Computed values

Formula; Space group; Case; experiment; Theory; Remark; Cell volume per atom [Å³ per atom]
CoSn2; I4/mcm; -2.25% uniaxial strain along [001]; unstrained CoSn2 (I4/mcm): volume 18.42 Å³/atom (diffraction); MACE-MPA-0 (machine-learned potential); -; 18.4
Au2CdSiTe4; I-42m; -; -; r2SCAN meta-GGA; -; 30.9
hexagonal Y3IrAl3SnGe; P-6; ε_[11-20] = -0.75%, uniaxial; -; MACE-MPA-0 (machine-learned potential); -; 20.9
Ca2Ru2O7; Fd-3m; -; -; SevenNet-0 (machine-learned potential); -; 12.4
LaSc3O6; R-3; -; -; DFT (PBEsol); -; 13.8
monoclinic SbGaSe2Te; Cm; -; -; r2SCAN+D3(BJ); -; 28.2
cubic Ni3Si; Fm-3m; -; -; r2SCAN meta-GGA; -; 10.5
Pb4CdS4Se; R3m; -; -; HSE06 hybrid DFT; -; 25.7
tetragonal BeZnTe2; I-42d; -; -; r2SCAN meta-GGA; -; 25.5
C26H16; P-1; at 1 GPa; C26H16 (P-1) at ambient pressure: volume 9.28 Å³/atom (123 K, diffraction); rVV10; doubtful: the cell isn't fully relaxed; 8.4
trigonal Rh2Co7Ni; P3m1; at a pressure of 20 GPa; -; SevenNet-l3i5 (machine-learned potential); -; 10.8
rhombohedral ordered YTe0.5S0.5; R3m; -; -; DFT-LDA; -; 23.2
rhombohedral MnNi6; R-3m; -; -; DFT (PBEsol); -; 10.3
Hf3S5Se; Cm; -; -; r2SCAN+D3(BJ); -; 22.7
rhombohedral Al5P2AsSb2; R3m; R3m configuration, 14% heteroatomic pairs; -; HSE06 hybrid DFT; -; 24.3
tetragonal Cr8Al; I4/mmm; -; -; r2SCAN meta-GGA; -; 11.5
monoclinic IrAgCu2; P2/m; -; -; DFT-LDA; -; 13.1
trigonal TiRuBr6; P-31m; +0.5% (0001) biaxial strain; -; rev-vdW-DF2; -; 27.3
orthorhombic KAgO2; Pmmm; -; -; r2SCAN meta-GGA; -; 15.7
cubic Al2Ti2O7; Fd-3m; -; -; N12; -; 9.6
PbSb2O6-type NiSb2O6; -; -; -; DFT (PBEsol); -; 11.3
trigonal RuPt6Ag3; P3m1; -; -; r2SCAN meta-GGA; -; 15.6
rhombohedral InScZnO4; R3m; -1% (0001) biaxial strain; -; DFT (PBEsol); -; 12.4
orthorhombic Zn4SeSTe2; Ama2; -; -; PET-OMat-S (machine-learned potential); -; 25.5
monoclinic Cu2Ti3O8; C2/m; -; -; r2SCAN meta-GGA; -; 10.9
W3Pd2; I4/mmm; +2% biaxial strain in the (110) plane; -; r2SCAN meta-GGA; -; 15.4
rhombohedral La2NiTiO6; R-3; -; -; r2SCAN meta-GGA; not the ground state; 12.0
tetragonal CaFe2Si2; I4/mmm; ε_[001] = -2%, uniaxial; -; PET-OMat-S (machine-learned potential); -; 15.3
rhombohedral LiCo2IO6; R3; -; -; CHGNet 0.3.0 (machine-learned potential); doubtful: the cells may differ in a second way, such as a distortion that only some of them made, so their differences needn't come from the stated change; 10.4
cubic RuPtNiAl; F-43m; -; -; r2SCAN meta-GGA; -; 13.5
Li2Al2SeTe3; C2; -; -; SevenNet-0 (machine-learned potential); -; 28.9
orthorhombic RhNiCuAl; Pmmm; -; -; DFT (PBEsol); -; 12.1